Calculated properties

According to HSE, a two-dimensional crystal of 3R-WS2 (space group R3m, no. 160) (5-layer-thick film) (remark: doubtful) has a CBM depth below vacuum of 3.73 eV.
At the r2SCAN+D3(BJ)+SOC level, a two-dimensional crystal of ordered HfS1.5Se0.5 (space group Cm, no. 8) (1 monolayer) shows a CBM depth below vacuum of 5.06 eV.
According to r²SCAN, the (110) face of rock-salt PbTe (t_film = 13.9 Å) has a CBM depth below vacuum of 3.86 eV. In the lab, PbTe (Fm-3m) shows an electron affinity of 4.6 eV.
At the LDA level, a two-dimensional crystal of InSe (space group R3m, no. 160) (3-layer-thick film) shows a CBM depth below vacuum of 5.03 eV. Measurements on InSe (layered, R3m) find an electron affinity of 4.45 eV (few layers).
At the GGA-PBEsol level, the (11-20) face of ZnSiPAs (space group R3m, no. 160) (t_film = 5.8 Å) shows a CBM depth below vacuum of 4.94 eV.
At the LDA level, a two-dimensional crystal of Ge2NCl (space group Pmn2_1, no. 31) (2-layer-thick film) shows a CBM depth below vacuum of 4.88 eV.
At the HSE level, the (11-20) face of CuPt-ordered In0.5Ga0.5As (space group R3m, no. 160) (t_film = 6.2 Å) shows a CBM depth below vacuum of 4.41 eV.
At the LAK level, the (010) face of PdSeS (space group P2_1/c, no. 14) (t_film = 5.8 Å) shows a CBM depth below vacuum of 4.62 eV.
According to r²SCAN, the (010) surface of Ga2AsP (space group Cm) (11.7 Å film) has a CBM depth below vacuum of 3.88 eV.
At the HSE level, the (100) face of rutile TiO2 (space group P4_2/mnm, no. 136) (t_film = 4.6 Å) shows a CBM depth below vacuum of 4.24 eV. Experiment gives TiO2 (rutile, P42/mnm) an electron affinity of 4 eV (single crystal, vacuum-reduced n-type, derived using Au work function 4.9 eV, Au Schottky barrier height).
At the HSE06@PBE level, a sheet of WMoSe4 (space group C2/m) (2 layers) shows a CBM depth below vacuum of 3.49 eV.
According to vdW-DF-cx, the (010) face of ordered Sc0.8Al0.2N (space group Immm, no. 71) (t_film = 8.9 Å) has a CBM depth below vacuum of 3.24 eV.
At the vdW-DF-cx level, a two-dimensional crystal of PtPdTe2Se2 (space group Pm, no. 6) (1 monolayer) (remark: doubtful) shows a CBM depth below vacuum of 5.13 eV.
At the HSE06@PBE level, the (001) face of scheelite-type CaMoO4 (space group I4_1/a, no. 88) (t_film = 11.6 Å) shows a CBM depth below vacuum of 3.54 eV.
According to r²SCAN, the (11-20) surface of K2PtC2 (space group P-3m1) (5.1 Å film) has a CBM depth below vacuum of 0.36 eV.
According to PBE+D3, the (11-20) face of InAlO3 (space group R3c, no. 161) (t_film = 7.8 Å) has a CBM depth below vacuum of 4.98 eV.